First-principles data

silicon phosphide in R3m / HSE12 / calculated VBM–CBM gap: 1.3 eV; vs expt.: SiP (Cmc21): band gap = 1.71 eV
ordered In₀.₂₅Ga₀.₇₅P₀.₇₅As₀.₂₅(112̄0) in R3m, 9.9 Å thick layer / MS0 (remark: doubtful: it includes the strain energy of another functional's geometry) / surface energy σ: 0.7 J/m^2
AgAl₂Sc₂ in P4/mbm, neutral Ag vacancy defect (Vac(Ag)), cell size N_atoms = 30 / HSE / N(E) within ~0.4 eV of EF: 0.527 states/eV per atom
copper diselenide(101̄0) in P6₃/mmc, 9.8 Å thick layer / DFT-LDA / calculated VBM–CBM gap: 0.0 eV; vs expt.: bulk CuSe2 (phase not stated): band gap = 0 eV (a metal, no gap)
KCdN3O6 in R3, Sr substituting for K, 1 in 4 / r2SCAN+D3(BJ) / net spin magnetic moment per cell: 1 Bohr magnetons / largest on-site spin moment: 0.084 Bohr magnetons
KLaO₆SnZr in I4̄ / r²SCAN / density: 5.912 g/cm³ / mean NN distance: 2.176 Å / a: 5.723 Å / c-axis length: 8.301 Å / average bond length from Sn to its 6 closest atoms: 2.067 Å / average bond length from Zr to its 6 closest atoms: 2.091 Å
ordered Zr₀.₇₅Ti₀.₂₅As(112̄0) in P3m1, 9.3 Å thick layer / HSE / N(E) within ~0.2 eV of EF: 0.448 states/eV per atom
ordered AlP₀.₅As₀.₂₅Sb₀.₂₅ in I4̄, Se substituting for P (Se(P)) (site 1 of 2), substitution level 1/8 / HSE / calculated maximum bandgap in the neighbourhood of the Fermi energy: 1.615 eV / calculated HOMO-LUMO energy gap ΔEHL: 0.000 eV
WRu2Pt in P4/mmm, neutral Ru-on-Pt antisite, 32-atom cell / GGA-PBEsol / N(E) within ~0.4 eV of EF: 0.614 states/eV per atom
Zr2FePtSbAs in Cc / MACE-MPA-0 (machine-learned potential) / modulus of rigidity (Hill average): 54.79 GPa / isotropic Young's modulus in the Voigt–Reuss–Hill (VRH) scheme: 146.6 GPa / ω_max(Γ) of the simulation cell: 251.6 cm^-1 / ΔH_mix relative to Zr₂FePtSb₂ (I4̄2d) and Zr₂FePtAs₂ (I4̄2d): 13.47 meV per atom / Poisson's ratio νH in the Hill approximation: 0.337 / vL (polycrystal): 4.950 km s⁻¹
Ag₃AuSc₂ in P4mm, Ga substituting for Au (Ga(Au)), substitution level 1/4 / HSE (remark: doubtful) / substitution energy E_sub: 0.6 eV
ZrGeO4 in I41/a, Li substituting for Zr, 1 in 8 / HSEsol / calculated maximum bandgap in the neighbourhood of the Fermi energy: 4.554 eV / calculated HOMO-LUMO energy gap ΔEHL: 0.102 eV / net spin magnetic moment per cell: 3 Bohr magnetons / largest on-site spin moment: 0.439 Bohr magnetons
Ag₂MgSSe₃Si(010) in Cm, 8.1 Å thick layer / r²SCAN / electron affinity χ: 4.0 eV
MgCu2O4 in Imma, N substituting for O (next to 2 Cu and 2 Mg), 6.25% N / DFT-LDA / N(E) within ~0.4 eV of EF: 0.767 states/eV per atom / largest on-site spin moment: 0.001 Bohr magnetons
MgN₂Zr(110) in I4₁/amd, 11.0 Å thick layer / mTASK / electron affinity χ: 1.4 eV
Co₆Ru in R3̄ / GGA-PBEsol / compression modulus: 221 GPa
ordered In₀.₈Ga₀.₂As(100) in I4̄, 14.2 Å thick layer / DFT-LDA / electron affinity χ: 4.0 eV
Ba₃Nb₂O₁₂PbTi₂ in I4mm / GGA-PBEsol / N(E) within ~0.4 eV of EF: 0.220 states/eV per atom / ΔH_mix relative to Pb₂TiNbO₆ (P4/mmm) and Ba₂TiNbO₆ (P4/mmm): -3.924 meV per atom
Al₁₈Ni₃TaTi₂ in C2 / r²SCAN / calculated VBM–CBM gap: 0.0 eV
Tl2SeCl2Br4 in I4/m / WC / calculated maximum bandgap in the neighbourhood of the Fermi energy: 1.266 eV / calculated HOMO-LUMO energy gap ΔEHL: 1.266 eV
Cd₅HgS₃Se₃ in P3m1, neutral Se vacancy defect (Vac(Se)) (next to 1 Cd and 3 Hg), 48-atom host supercell, chemical potentials taken from the elemental phases / r²SCAN / E_form: 2.0 eV
MnAsS4 in C2/m, sheet, 2 layers / r²SCAN / N(E) within ~0.2 eV of EF: 0.163 states/eV per atom / spin polarisation near the Fermi level: -4.48 % / largest on-site spin moment: 2.796 Bohr magnetons
HfMo₃V₈ in P3m1, neutral Mo vacancy defect (Va(Mo)) (next to 4 Mo and 12 V), 36-atom host supercell, chemical potentials taken from the elemental phases / rMS-RPBEl (remark: doubtful: it includes the strain energy of another functional's geometry) / E_form: 5.5 eV
ordered Sn₀.₅Ge₀.₅S₀.₅Se₁.₅ in P3m1, neutral S on the Sn site (S(Sn)) (next to 3 S and 3 Se), cell size N_atoms = 36 / HSE06+D3(BJ) / calculated maximum bandgap in the neighbourhood of the Fermi energy: 0.728 eV / calculated HOMO-LUMO energy gap ΔEHL: 0.728 eV